First-principles data

Calculations on monoclinic SrIn$_2$O$_4$ (P2$_1$) with HSE06 hybrid DFT yield a volume of 15.5 Å³ per atom. When SrIn2O4 (Pnma) is measured, the volume is 13.10 Å³/atom (diffraction).